Computed values

We ran r²SCAN on B20 MnSi [P213] (+1% biaxial strain in the (110) plane, other dimensions held) and found that its average DOS within approximately ±0.2 eV of the Fermi level is 0.330 states/eV per atom, its spin polarization around the Fermi energy is -21.22 % and its maximum spin magnetic moment on a single atom is 2.233 Bohr magnetons. Measurements on unstrained MnSi (cubic B20, P213) find an ordered moment of 0.4 μB (for Mn, 0 K). We ran r²SCAN on trigonal GaAl5P5Sb [P3m1] (on the lattice of GaAl5P5As) (remark: doubtful: the gap is so narrow that the bands may be crossed or inverted) and found that its calculated minimum direct energy gap is 0.644 eV. We ran PBEsol+SOC on monoclinic Ni3Cu2Co2 intermetallic [C2/m] and found that its calculated bandgap is 0.0 eV. When rhombohedral ordered In0.6Al0.4P [R3m] is calculated with GGA-PBEsol, the mh* (harmonic average over directions) is 0.235 m_e. When orthorhombic Ti3Pb5 intermetallic [Pmmm] is calculated with GGA-PBEsol, the V/N is 23 Å³/atom. When orthorhombic lead magnesium mercury telluride Pb3MgHg2Te6 [Cmmm] is calculated with vdW-DF3-opt1, the average DOS within approximately ±0.4 eV of the Fermi level is 0.324 states/eV per atom. When rhombohedral KHgN3O6 [R3] is calculated with r²SCAN (remark: doubtful: two programs disagree under PBEsol), the electron effective mass m* is 0.57 m_e. We ran r²SCAN on rhombohedral ordered Mg0.8Zn0.2Te [R3m] and found that its formation enthalpy is -0.9 eV atom⁻¹. When rhombohedral Al2CS [R-3m] is calculated with r²SCAN, the calculated bandgap is 0.4 eV. We ran MEAM (force field) on orthorhombic MnCoNi2 intermetallic [Pmmm] (+0.75% biaxial strain in the (001) plane) and found that its V/N is 11 Å³/atom. When monoclinic Ti2WAl2 intermetallic [C2/m] (at 15 GPa) is calculated with HSEsol, the average DOS within approximately ±0.2 eV of the Fermi level is 0.453 states/eV per atom. When monoclinic zirconium titanium palladium silicide ZrTiPd2Si4 [Pm] is calculated with WC, the V/N is 15 Å³/atom. We ran r²SCAN+D3(BJ) on orthorhombic vanadium selenide VSe5 [Cmcm] (spins alternating (001) planes) and found that its V/N is 24 Å³/atom. We ran OFR2 on cubic HfPo [Fm-3m] and found that its V/N is 26 Å³/atom. Measurements on HfPo (P63/mmc) find a volume of 23.95 Å³/atom (diffraction). We ran PET-MAD-S 1.6 (machine-learned potential) on rhombohedral In3Al2N4Sb [R3m] (at 1.5 GPa) and found that its V/N is 16 Å³/atom. We ran DFT-LDA on tetragonal Ni5Ag4 intermetallic [I4/mmm] and found that its total magnetic moment per atom is 0.2 μB/atom. When cubic indium chromium nickel selenide InCr4NiSe8 [F-43m] is calculated with MACE-MPA-0 (machine-learned potential), the G_VRH is 23.27 GPa, the Young's modulus E in the Hill approximation is 62.37 GPa, the elastic constant C11 is 88.62 GPa, the elastic constant C12 is 53.32 GPa, the elastic constant C44 is 27.99 GPa and the Poisson's ratio νH in the Hill approximation is 0.340. When Sn2GeSi [P-6m2] is calculated with mBEEF (remark: doubtful: the gap is so narrow that the bands may be crossed or inverted), the calculated minimum direct energy gap is 0.024 eV. When orthorhombic ordered In0.25Al0.75P [Amm2] (+1% biaxial strain in the (100) plane) is calculated with GGA-PBEsol, the lattice parameter along the a axis is 3.913 Å, the b is 7.958 Å, the unit-cell parameter c is 11.24 Å, the mass density is 3.032 g cm⁻³, the mean nearest-neighbor separation is 2.396 Å and the shortest center-to-vertex distance in the P coordination polyhedron is 2.362 Å. When rhombohedral SrPbSSe [R3m] is calculated with HSE, the calculated minimum direct energy gap is 2.303 eV and the mh* (harmonic average over directions) is 0.381 m_e. When rhombohedral Nb2PtAl3 intermetallic [R-3m] is calculated with MACE-MPA-0 (machine-learned potential), the elastic constant C44 is 84.26 GPa, the Poisson's ratio νH in the Hill approximation is 0.263, the polycrystalline longitudinal sound velocity is 5.734 km s⁻¹, the vt (polycrystal) is 3.253 km s⁻¹ and the Debye temperature ΘD from the average sound velocity is 429.9 K. When rhombohedral Ti2CoCuAl4 intermetallic [R-3m] (-1% biaxial strain in the (11-20) plane) is calculated with EAM (force field), the V/N is 16 Å³/atom. We ran r²SCAN on Sc2GeO5 [C2/c] (+2% uniaxial strain along [010]) and found that its total (electronic + ionic) dielectric constant is 11. We ran GGA-PBEsol on Li2PdSe2 [Cmc21] (remark: doubtful) and found that its total (electronic + ionic) dielectric constant is 29.